Calculated properties

MACE-MPA-0 (machine-learned potential) run on Ba3P (P63/mcm), at 2 GPa (remark: without LO-TO splitting) finished: highest zone-center phonon = 249 cm⁻¹
r2SCAN meta-GGA run on BaSrZr2O6 (Fm-3m), fixed BaCaZr2O6 cell (remark: without LO-TO splitting) finished: highest zone-center phonon = 843 cm⁻¹
DFT (PBEsol) run on Ba2PbSnO6 (Fm-3m) (remark: without LO-TO splitting) finished: highest zone-center phonon = 707 cm⁻¹
MACE-MPA-0+D3(BJ) (machine-learned potential) run on PbZn5S6 (P3m1) (remark: without LO-TO splitting) finished: highest zone-center phonon = 342 cm⁻¹
PET-OMat-S (machine-learned potential) run on Fe4PtPdNi2 (Pmm2) (remark: without LO-TO splitting) finished: highest zone-center phonon = 256 cm⁻¹
DFT (PBEsol) run on Ga2AlP3 (P3m1), +2.4% biaxial strain in the (0001) plane (remark: without LO-TO splitting) finished: highest zone-center phonon = 452 cm⁻¹
DFT (PBE) run on ceria (CeO2) (Fm-3m), +2% uniaxial strain along [110], other dimensions held (remark: without LO-TO splitting) finished: highest zone-center phonon = 416 cm⁻¹; vs measured: unstrained CeO2 (fluorite, Fm-3m): highest zone-centre phonon = 465 cm⁻¹
DFT (PBEsol) run on GaSc3N4 (P-6m2) (remark: without LO-TO splitting) finished: highest zone-center phonon = 654 cm⁻¹
DFT-LDA run on SnSi4C5 (R3m) (remark: without LO-TO splitting) finished: highest zone-center phonon = 931 cm⁻¹
r2SCAN meta-GGA run on GaZr (P-6m2), fixed HfZr cell (remark: without LO-TO splitting) finished: highest zone-center phonon = 167 cm⁻¹
PET-OMat-S (machine-learned potential) run on HfSnO4 (Cmmm), -1% uniaxial strain along [001] (remark: without LO-TO splitting) finished: highest zone-center phonon = 740 cm⁻¹
DFT (PBE) run on Mg2SnSiN4 (I-4), +1.6% [001] uniaxial strain, lateral dimensions fixed (remark: without LO-TO splitting) finished: highest zone-center phonon = 737 cm⁻¹
PET-MAD-S 1.6 (machine-learned potential) run on Ga4Al3N3As4 (R3m) (remark: without LO-TO splitting) finished: highest zone-center phonon = 704 cm⁻¹
MEAM (force field) run on MnCo7 (P4/mmm) (remark: without LO-TO splitting) finished: highest zone-center phonon = 262 cm⁻¹
rVV10 run on ScPbPBr2 (P-6m2), 3 GPa (remark: without LO-TO splitting) finished: highest zone-center phonon = 419 cm⁻¹
DFT (PBEsol) run on α-Ti (P63/mmc), +2.25% uniaxial strain along [0001] (remark: without LO-TO splitting) finished: highest zone-center phonon = 178 cm⁻¹